Compound, Space group, Case, Theory, Atomic volume [Å³/atom], measured
In₃GaPSb₃, Pmm2, [001] axis strained uniaxially by +1.2%, PBE, 32, -
TaNbN₂, Cm, -, PBE, 11, -
wurtzite ZnS, P6₃mc, [112̄0] axis strained uniaxially by +0.8%, PET-OMAD-S (machine-learned potential), 19, unstrained ZnS (P63mc): volume = 19.81 Å³/atom (diffraction)
SnS, Pnma, -, PET-MAD-S 1.6 (machine-learned potential), 25, volume = 24.19 Å³/atom (diffraction)
ScBi2AlO6, R3, +3% biaxial strain in the (0001) plane, PBE, 13, -
ZrTiO₄, P4̄m2, at p = 4 GPa, rigid-ion Morse (force field), 11, -
ScIn3N4, Pm-3m, +1.2% uniaxial strain along [111], PET-MAD-S 1.6 (machine-learned potential), 12, -
Cu₃VSeS₃, R3m, "biaxial ε∥ = +0.75%, (0001) plane", SevenNet-l3i5 (machine-learned potential), 21, -
Tl₃AsSe₂S, Cm, "biaxial ε∥ = +0.75%, (001) plane", PET-OMat-S (machine-learned potential), 31, -
Au2In3Ag, R3m, -, PET-OMAD-S (machine-learned potential), 22, -
BaAuInAs₂, P3m1, [0001] axis strained uniaxially by +3%, optB88-vdW, 30, -
InGaAlN₃, P3m1, -, PET-MAD-S 1.6+D3(BJ) (machine-learned potential), 12, -
Mn2FeCo, Pmm2, +1% uniaxial strain along [001], MACE-MPA-0 (machine-learned potential), 11, -
TaNbAsP, Imm2, -, SevenNet-0 (machine-learned potential), 17, -
α-PbO, P4/nmm, -, PBE+D3(BJ), 20, "volume = 19.64 Å³/atom (2 K, diffraction)"
Fe₆TeSe₅, R32, -, PBE, 18, -
antifluorite Mg₂Sn, -, at p = 2 GPa, r2SCAN, 25, Mg2Sn (Fm-3m) at ambient pressure: volume = 25.80 Å³/atom (diffraction)
WN, P6₃/mmc, -, LDA, 10, WN (P-6m2): volume = 10.23 Å³/atom (diffraction)
Al2SeS, P-6m2, -, PBE+D3(BJ), 23, -
MgZnO₂, P3m1, "biaxial ε∥ = +2%, (0001) plane", rigid-ion Morse (force field), 12, -
ZrTi2, I4/mmm, -, PBEsol, 18, -
BaAl₂HfO₆, P4/mmm, at p = 2.5 GPa, CHGNet 0.3.0 (machine-learned potential), 11, -
beta-GaS, -, -, MACE-MPA-0+D3(BJ) (machine-learned potential), 22, volume = 21.57 Å³/atom (diffraction)
Pb2TeS, Imma, -, PET-MAD-S 1.6 (machine-learned potential), 31, -
Ge5Si7, Cm, -1% biaxial strain in the (001) plane, MACE-MPA-0 (machine-learned potential), 21, -
SnSi₇, I4̄2m, -, LDA, 21, -
WMoSe₄, P3m1, -, r2SCAN+rVV10, 20, -
Hf4GeAlC2, P-6m2, -, PBE, 16, -
Sn2PtS3Se3, Cm, +0.8% biaxial strain in the (001) plane, optB88-vdW, 24, -
Zr2AlC MAX phase, P63/mmc, -1% biaxial strain in the (0001) plane, PBEsol, 17, -
CaTiO₂S, P4/mmm, -, MACE-MPA-0 (machine-learned potential), 15, -
HfZrO₄, Pmmn, -, LDA, 11, -